Nb2CIn MAX phase in No. 194, niobium-site titanium, 1/16 substitution / r2SCAN meta-GGA / density of states within about 0.4 eV of the Fermi level: 0.423 states/eV per atom
GaAlN2 in R3m, (11-20) surface, 4.7 Å film / HSE06@PBE / calculated band gap: 2.62 eV
In2AlN3 in No. 36 / HSE06@PBE / calculated smallest direct gap: 1.849 eV
sinoite (Si2N2O), nitrogen-site sulfur, 1/12 substitution / DFT (PBEsol) / net spin moment of the cell: 1 μB / largest spin moment on one atom: 0.239 μB
AgTlTe in Pnma / DFT (PBEsol) / calculated widest gap near the Fermi level: 0.460 eV / calculated gap between filled and empty levels: 0.460 eV
2H-SiGe / DFT (PBEsol) / electron effective mass: 0.27 m_e
GaS, neutral vacancy on the gallium sublattice in a sheet, 36 atoms/cell / DFT (PBE) / height between the outermost atoms: 4.706 Å / mean outward shift of the defect site's first shell of neighbours: 0.113 Å / largest shift of a host atom: 0.801 Å
Fe2CoNiB4 in No. 6, boron-site aluminum (next to 2 B, 2 Co, 3 Fe and 2 Ni), doped with 6.25% aluminum / PW91 / density of states within about 0.4 eV of the Fermi level: 0.518 states/eV per atom / spin polarisation near the Fermi level: -37.09 % / net spin moment of the cell: 3.995 μB / largest spin moment on one atom: 0.740 μB
LiAg2Ga in No. 225 / DFT (PBE) / volume: 16.2 Å³/atom
W2Mo5 in R-3m, (0001) surface, 19.0 Å film / DFT (PBEsol) / density of states within about 0.2 eV of the Fermi level: 0.704 states/eV per atom
ScInN2 in No. 12 / DFT (PBEsol) / volume: 11.9 Å³/atom
NaBi in No. 123, (110) facet, 9.6 Å thick layer / r²SCAN+rVV10 (remark: doubtful: it includes the strain energy of another functional's geometry) / surface energy: 0.38 J/m2
RuZrTiN3 in No. 156 / revPBE / density of states within about 0.4 eV of the Fermi level: 0.393 states/eV per atom
Sn2GeS2Se4, neutral tin-on-selenium antisite (site 3 of 4) in a sheet, 27-atom supercell, referenced to the pure elements / DFT-LDA (remark: doubtful: it includes the strain energy of another functional's geometry) / formation energy: 0.25 eV
InS in No. 187, nanosheet, 3-layer slab / DFT-LDA / calculated smallest direct gap: 1.016 eV [lab value: bulk InS (Pnnm): smallest direct gap 2.45 eV (single crystal, 290 K, electroreflectance)]
Hf2CSi in No. 31, (100) facet, 8.0 Å thick layer / DFT (PBEsol) / work function: 4.05 eV
YCu in No. 221 / DFT (PBEsol) / lattice constant a: 3.426 Å [lab value: a = 3.477 Å (300 K)]
LaAu in No. 63 / vdW-DF-C09 / density of states within about 0.4 eV of the Fermi level: 0.836 states/eV per atom
ZrSiO4 in No. 141 / MACE-MPA-0 (machine-learned potential) / volume: 11.4 Å³/atom [lab value: volume 10.94 Å³/atom (diffraction)]
Y2ScInN4 in No. 160, neutral vacancy on the indium sublattice, 32-atom supercell, referenced to the pure elements / DFT (PBEsol) / formation energy: 5.27 eV
MgScB4 in No. 47, neutral scandium-on-magnesium antisite, 24 atoms/cell / DFT (PBE) / density of states within about 0.4 eV of the Fermi level: 0.233 states/eV per atom
BN in No. 187, nanosheet, 1L / DFT-LDA / formation energy: -1.67 eV/atom
BiSb3S3Te3 in No. 1, neutral lithium interstitial, 30-atom supercell, referenced to the pure elements / PET-OMat-S+D3(BJ) (machine-learned potential) / formation energy: -1.24 eV
GaAl4As5 in No. 44, neutral vacancy on the arsenic sublattice (next to 4 Al), 30-atom supercell, referenced to the pure elements / DFT (PBEsol) / formation energy: 3.85 eV